[GGA-PBEsol] Mn3ReAu4Ga8 [Fmm2]: average nearest-neighbor distance around Re (CN = 12) = 2.716 Å
[r²SCAN+SOC] perovskite SrIrO3 [Pnma], (100) surface, 5.6 Å film: E_vac − E_F = 4.37 eV; vs lab value: SrIrO3 (orthorhombic perovskite, Pnma): work function = 5.3 eV (film, XPS secondary electron cut-off)
[r²SCAN+D3(BJ)-ATM] ZrTi3Zn8 [P3m1], V_Ti^{0} (next to 1 Ti, 12 Zn and 3 Zr), 36-atom cell: density of states within about 0.4 eV of the Fermi energy = 0.469 states/eV per atom, electron spin polarization in an energy window around E_F = -4.39 %, total magnetic moment per cell = 13.66 μ_B, maximum site-projected spin moment = 1.354 μ_B
[HSE06 hybrid DFT] Y3IrAl3SnGe [P3], neutral Y vacancy, 27-atom cell: density of states within about 0.4 eV of the Fermi energy = 0.170 states/eV per atom
[HSE06 hybrid DFT] TaNb2Mn3(110) slab [P4/mmm], 6.4 Å film: calculated VBM–CBM gap = 0.00 eV
[r²SCAN+rVV10] Mg2MnI3Br3 [P1]: theoretical density = 4.350 g/cm3, average distance from each atom to its closest neighbor = 2.739 Å, a = 6.691 Å, unit-cell edge length b = 6.893 Å, unit cell dimension c = 6.914 Å, average nearest-neighbor distance around I (CN = 3) = 2.892 Å
[optB88-vdW] Mg2C3 [P21/c], F_C (2-fold site), 1 in 18 (remark: doubtful: it includes the strain energy of another functional's geometry): energy of substitution = 2.99 eV
[PET-OMAD-S (machine-learned potential)] Zr2CuAg3Si4 [C222]: transverse wave speed c_T in a polycrystalline solid = 2.534 km s⁻¹, Debye temperature derived from elastic moduli = 336.8 K
[r2SCAN meta-GGA] InAl4P4As [Imm2], neutral P vacancy (site 2 of 4), 30-atom cell, from the pure elements: formation enthalpy = 4.67 eV
[HSE06 hybrid DFT] KNiIrCl6 [P312], Cl_i^{0}, 27-atom cell: calculated widest band gap in the vicinity of the Fermi level = 2.638 eV, calculated gap between the highest occupied and lowest unoccupied levels = 0.801 eV, total magnetic moment per cell = 7 μ_B, maximum site-projected spin moment = 1.662 μ_B
[r2SCAN meta-GGA] Sr4CaTe5 [I4/mmm], neutral Sr vacancy (site 2 of 2), 30-atom cell, from the pure elements: formation enthalpy = 6.32 eV
[r2SCAN meta-GGA] ZrCr2Al4 [I4/mmm], Zr_Al^{0}, 28-atom cell: average nearest-neighbor outward relaxation at the defect site = 0.058 Å, max. displacement of host atoms = 0.162 Å
[r²SCAN+rVV10+SOC] OsRuRh8 [P2/m]: volume per atom = 13.6 Å3/atom
[DFT-LDA] Mo2V2S3Se5 [P3m1]: density of states within about 0.4 eV of the Fermi energy = 0.401 states/eV per atom, electron spin polarization in an energy window around E_F = -6.88 %, maximum site-projected spin moment = 0.690 μ_B
[r2SCAN meta-GGA] Au2Cu3(110) slab [I4/mmm], 8.6 Å film: E_vac − E_F = 4.90 eV
[GGA-PBEsol] V6Ge2P [P31m], v_V^{0} (14-fold site), 27-atom cell: density of states within about 0.4 eV of the Fermi energy = 0.803 states/eV per atom
[r2SCAN meta-GGA] Mg4IrCu [P4/mmm], (101) surface, 9.1 Å film: density of states within about 0.2 eV of the Fermi energy = 0.382 states/eV per atom
[GGA-PBEsol] ZrCl, Cl_Zr^{0} in a sheet, 36-atom cell, Zr-rich: formation enthalpy = 3.07 eV
[GGA-PBEsol] Nb2Se, nanosheet: E_vac − E_F = 4.00 eV
[HSE06 hybrid DFT] EuIn4, (110) film, about 9 Å thick, with Sn for the outermost In: calculated VBM–CBM gap = 0.00 eV
[r2SCAN meta-GGA] Ca3Mg4La(110) slab [P4/mmm], 8.3 Å film: average distance from each atom to its closest neighbor = 3.367 Å, extent of the slab's atomic coordinates along the surface normal = 5.649 Å, min. internuclear distance = 3.315 Å
[HSE06 hybrid DFT] PbAt2 [R-3m], nanosheet, 3 layers: calculated lowest direct band-gap energy E_dir = 2.337 eV
[WC] AgAu7CuSn2 [Cm] (remark: doubtful: it includes the strain energy of another functional's geometry): heat of formation = -0.02 eV per atom
[HSE06 hybrid DFT] Ti3IrRh2 [P4/mmm], Nb_Ti (next to 8 Rh and 4 Ti), 1 in 12: density of states within about 0.4 eV of the Fermi energy = 0.639 states/eV per atom
[HSE06 hybrid DFT] Li2ZrO3(010) slab [Cmmm], 14.2 Å film: surface energy per unit area = 0.58 J/m²
[HSE12s] ZnSb2(001) slab [P43212], 10.5 Å film: valence band maximum below the vacuum level = 4.77 eV
[r2SCAN meta-GGA] Ru3Pt5 [P4/mmm], Ag_Ru (site 2 of 2), 16.7% Ag: a = 2.740 Å, unit cell dimension c = 15.77 Å, average distance from the impurity site to the 12 nearest atoms = 2.776 Å, volume change per atom = 1.384 %
[mBEEF] Mg3Al2Cd16Te21 [Cm], close pair (remark: doubtful: it includes the strain energy of another functional's geometry): energy change ΔE on forming the pair from isolated defects = 0.051 eV
[GGA-PBEsol] Ir6Zn5Ge [Cmmm], (010) surface, 19.1 Å film: E_vac − E_F = 5.06 eV
[r2SCAN meta-GGA] AgCu6(110) slab [Immm], 4.2 Å film (remark: doubtful): density of states within about 0.2 eV of the Fermi energy = 0.340 states/eV per atom
[MEAM (force field)] Co4Ni [C2/m]: G_VRH = 87.38 GPa, E_VRH = 229.3 GPa, isotropic Poisson ratio (VRH) = 0.312, v_L (polycrystal) = 6.006 km s⁻¹, transverse wave speed c_T in a polycrystalline solid = 3.139 km s⁻¹, Debye temperature derived from elastic moduli = 469.7 K
[PET-OMat-S (machine-learned potential)] ScAgZrS4 [Imma]: G_VRH = 22.75 GPa, E_VRH = 61.38 GPa, isotropic Poisson ratio (VRH) = 0.349, v_L (polycrystal) = 4.976 km s⁻¹, transverse wave speed c_T in a polycrystalline solid = 2.398 km s⁻¹, Debye temperature derived from elastic moduli = 285.1 K